First-principles data

LiNbO3-type ZnGeO$_3$, biaxially strained by +1% in the (10$\bar{1}$0) plane by GLLB-SC => conduction-band effective mass 0.24 mₑ
Ga$_7$N$_3$As$_3$Sb in No. 160 by MACE-MPA-0 (machine-learned potential) => ΔH$_f$ -0.08 eV atom⁻¹
Ni in No. 229 by DFT-LDA => ρ 9.694 g/cm^3, mean nearest-neighbor separation 2.355 Å, length of lattice vector a 2.719 Å, average nearest-neighbor distance at the 8-coordinate Ni site 2.355 Å [experiment: Ni (Im-3m): a = 2.82 Å (film, 3.5 nm, grazing-angle XRD); Ni (cubic, Fm-3m): density 8.9 g/cm³ (293 K)]
HgCdSeTe in No. 156 by Stillinger-Weber (force field) => cell volume per atom 30.9 Å3/atom
ilmenite-type AgSbO$_3$ by GGA-PBE (remark: doubtful) => ΔH$_f$ -0.94 eV atom⁻¹
Ni$_6$PtFe in No. 123 by EAM (force field) => cell volume per atom 11.2 Å3/atom
CsCl-type AlCo, under 9 GPa pressure by GGA-PBE => cell volume per atom 11.2 Å3/atom
Cd6Se5Te in R3, +3% uniaxial strain along [0001] by bond-order (force field) => ΔE vs. the undeformed cell 4.678 meV per atom, uniaxial stress (+ tensile, − compressive) 1.853 GPa
ordered Sc$_{0.25}$Al$_{0.75}$N in No. 221 by WC => directional harmonic mean hole mass ⟨1/m$_h$*⟩⁻¹ 0.420 mₑ
K2Sb2Al2O7 in P-3m1, +2.4% shear strain between [1-100] and [0001] by r2SCAN+D3(BJ)-ATM => lowest zone-center optical phonon frequency (negative if imaginary) 48.83 cm^-1, average ε$_∞$ 3.042, directionally averaged long-wavelength refractive index 1.744
Ag2InSn in Cmmm, +1% biaxial strain in the (010) plane by GGA-PBE => avg. Fermi velocity v$_F$ 10.75 10⁵ m/s, ΔE vs. the undeformed cell 0.335 meV per atom, ⟨σ$_∥$⟩ (tension positive) 0.878 GPa
WNbSe$_3$Te in No. 156, biaxially strained by -3% in the (0001) plane by PBE+D3(BJ) => DOS near E$_F$ (about ±0.2 eV) 0.911 states/eV per atom, ΔE vs. the undeformed cell 20.91 meV per atom, ⟨σ$_∥$⟩ (tension positive) -4.265 GPa
SnTiHf$_2$S$_8$, nanosheet by GGA-PBE => calculated energy band gap 0.48 eV
SnSi$_{11}$ in No. 156, cell parameters taken from GeSi$_{11}$ by GFN1-xTB (tight binding) => DOS near E$_F$ (about ±0.4 eV) 0.105 states/eV per atom
SnSi$_5$ in No. 156 by r²SCAN (remark: doubtful: the gap is so narrow that the bands may be inverted) => conduction-band effective mass 0.28 mₑ
ordered Al$_{0.25}$In$_{0.75}$Sb in No. 8 by r²SCAN => cell volume per atom 33.7 Å3/atom
CuF2 in Pbca, +1% uniaxial strain along [100] by LDA+U => maximum local spin moment 0.775 μB, ΔE vs. the undeformed cell 0.286 meV per atom, uniaxial stress (+ tensile, − compressive) 0.950 GPa [experiment: unstrained CuF2 (monoclinic distorted rutile, P21/c): ordered moment 0.75 μB (for Cu, neutron powder diffraction)]
Ga2AlN3 in P63mc, +3.38% shear strain between [0001] and [11-20] by GGA-PBEsol => mean nearest-neighbor separation 1.915 Å, shortest center-to-vertex distance in the Al coordination polyhedron 1.897 Å, longest Al bond length in the first coordination shell 1.919 Å
Cs$_2$SiCl$_2$F$_4$ in No. 139, biaxially strained by -1% in the (110) plane by HSE06@PBE => calculated energy band gap 7.00 eV
Fe2Co3Pt3 in Pmmm by EAM (force field) => lowest zone-center optical phonon frequency (negative if imaginary) 87.94 cm^-1
D022 VNi3 in I4/mmm, +1% uniaxial strain along [001], other dimensions held by DFT-LDA => DOS near E$_F$ (about ±0.2 eV) 0.674 states/eV per atom, avg. Fermi velocity v$_F$ 2.720 10⁵ m/s
SnHfO$_4$ in No. 65 by DFT-LDA (remark: without LO-TO splitting) => top zone-centre optical mode 775 cm^-1
ordered W$_{0.25}$Mo$_{0.75}$Se$_2$ in No. 187, under uniaxial strain of +1% in the [1$\bar{1}$00] direction by PBE+D3(BJ) => length of lattice vector a 3.301 Å, unit-cell edge length c 25.45 Å, ρ 7.677 g/cm^3, mean nearest-neighbor separation 2.528 Å, shortest center-to-vertex distance in the W coordination polyhedron 2.534 Å, longest W bond length in the first coordination shell 2.541 Å
PbMgNa$_2$ in No. 194 by MACE-MPA-0 (machine-learned potential) => ΔH$_f$ -0.14 eV atom⁻¹
YCd4PO4 in P4/mmm by CHGNet 0.3.0 (machine-learned potential) => cell volume per atom 16.8 Å3/atom
NiBrI in No. 160, biaxially strained by +3% in the (0001) plane by rev-vdW-DF2 => magnetic moment 0.00 Bohr magnetons per atom
OsRuAl4 in C2/m by PW91 (remark: doubtful: the gap is so narrow that the bands may be crossed or inverted) => calculated energy band gap 0.10 eV
Al$_3$LuO$_6$ in No. 146 by HSEsol => calculated energy band gap 6.61 eV
monoclinic BaBiO3 in C2/m by DFT-LDA => DOS near E$_F$ (about ±0.2 eV) 0.070 states/eV per atom
AlB4As5 in Fmm2 by r²SCAN => DOS near E$_F$ (about ±0.2 eV) 0.222 states/eV per atom
GaAlO3 in R-3, at 1.5 GPa by HSE06@PBE => calculated energy band gap 5.94 eV [experiment: GaAlO3 (alloy, R-3c): band gap 6.45 eV (film, XPS energy-loss onset)]
Sn$_2$CoRu in No. 4 by GGA-PBE => ΔH$_f$ 0.03 eV atom⁻¹